Pb2SiGe3 (space group P3m1, #156) was studied in DFT (PBEsol), where its V/N equals 28 Å^3/atom.
VPt3 (space group Pm-3m, #221) (under biaxial strain of -0.5% in the (111) plane) was studied in PET-OMat-S (machine-learned potential), where its V/N equals 15 Å^3/atom. When unstrained VPt3 (Pm-3m) is measured, the volume is 14.59 Å³/atom (diffraction).
Within MACE-MPA-0 (machine-learned potential), MnFe4Pd5 (space group P2/m, #10) is found to have a V/N of 14 Å^3/atom.
Within PET-MAD-S 1.6 (machine-learned potential), SiSn (space group Pm-3m, #221) is found to have a V/N of 21 Å^3/atom.
TiSiC2 (space group P3m1, #156) was studied in r2SCAN meta-GGA, where its V/N equals 11 Å^3/atom.
Ba2TiRuO6 (space group Fm-3m, #225) was studied in SevenNet-l3i5 (machine-learned potential), where its V/N equals 13 Å^3/atom.
Within DFT (PBEsol), hcp Sc (space group P63/mmc) (+1.5% biaxial strain in the (10-10) plane) is found to have a V/N of 24 Å^3/atom. As measured, unstrained Sc (P63/mmc) has a volume of 24.97 Å³/atom (diffraction).
HfZrCN (space group R3m, #160) (under biaxial strain of -2.25% in the (0001) plane) was studied in PET-OMAD-S (machine-learned potential), where its V/N equals 12 Å^3/atom.
GeBi2Se2Te2 (space group I-4m2, #119) was studied in AM05, where its V/N equals 30 Å^3/atom.
Within MACE-MPA-0 (machine-learned potential), Cu2InAlO4 (space group C2/m, #12) is found to have a V/N of 12 Å^3/atom.
antiperovskite MgCo3C (space group Pm-3m, #221) was studied in DFT (PBE), where its V/N equals 11 Å^3/atom.
Within DFT (PBEsol), GeSi3 (space group Cmcm, #63) (uniaxial [001] strain of +4.5%) is found to have a V/N of 21 Å^3/atom.